Simulation summary

Crystal & Symmetry & Case & Theory & Remark & Result & lab value \\
\hline
rock-salt LiCl & No. 225 & (110)-plane biaxial strain: +4.5% & GW (G0W0@PBEsol) & - & theoretical E$_{g}$ 8.39 eV & unstrained LiCl (Fm-3m): band gap = 9.4 eV \\
trigonal GeSi$_{2}$ & No. 156 & under uniaxial strain of +2% in the [0001] direction, other dimensions fixed & GW (G0W0@PBE) & - & theoretical lowest direct bandgap 1.784 eV & - \\
rhombohedral FeMn$_{2}$SnO$_{6}$ & No. 146 & - & PBE & not the ground state & D(E) averaged from about 0.2 eV below to about 0.2 eV above E$_{F}$ 0.649 states/eV per atom; spin polarisation near the Fermi level -67.97 %; maximum atom-resolved spin moment 4.294 μ_B & - \\
rock-salt LaSb & Fm-3m & +1.5% biaxial strain in the (001) plane & PBEsol & - & V/N 35.2 A^3/atom & unstrained LaSb (Fm-3m): volume = 34.35 Å³/atom (diffraction) \\
orthorhombic GaInPSb & No. 25 & - & PET-OMAD-S (machine-learned potential) & - & lowest q = 0 optical phonon frequency ν$_{opt}$ (minus sign if imaginary) 56.16 cm^-1 & - \\
tetragonal In$_{2}$PAs & No. 115 & +4.5% shear deformation between [001] and [100] & PBE & - & E$_{strain}$ 6.379 meV atom⁻¹; shearing stress 1.620 GPa & - \\
hexagonal TaMoS$_{2}$Se$_{2}$ & No. 187 & - & LDA & - & D(E) averaged from about 0.2 eV below to about 0.2 eV above E$_{F}$ 0.449 states/eV per atom & - \\
trigonal PtS$_{2}$ & No. 164 & (0001)-plane biaxial strain: +1.6% & PBE+D3(BJ) & - & E$_{strain}$ 6.759 meV atom⁻¹; average in-plane stress (tensile positive) 3.895 GPa & - \\
Cu$_{2}$MnBr$_{6}$ & - & 2D sheet & PBE & - & E$_{vac}$ − E$_{CBM}$ 5.91 eV & - \\
tetragonal PbAl$_{2}$HfO$_{6}$ & No. 121 & - & PBE & - & electron effective mass 0.99 m_e & - \\
hcp La & P63/mmc & - & CHGNet 0.3.0 (machine-learned potential) & - & lowest q = 0 optical phonon frequency ν$_{opt}$ (minus sign if imaginary) 18.53 cm^-1 & - \\
Zr2CS2 & I4/mmm & - & r2SCAN+rVV10 & - & V/N 20.8 A^3/atom & - \\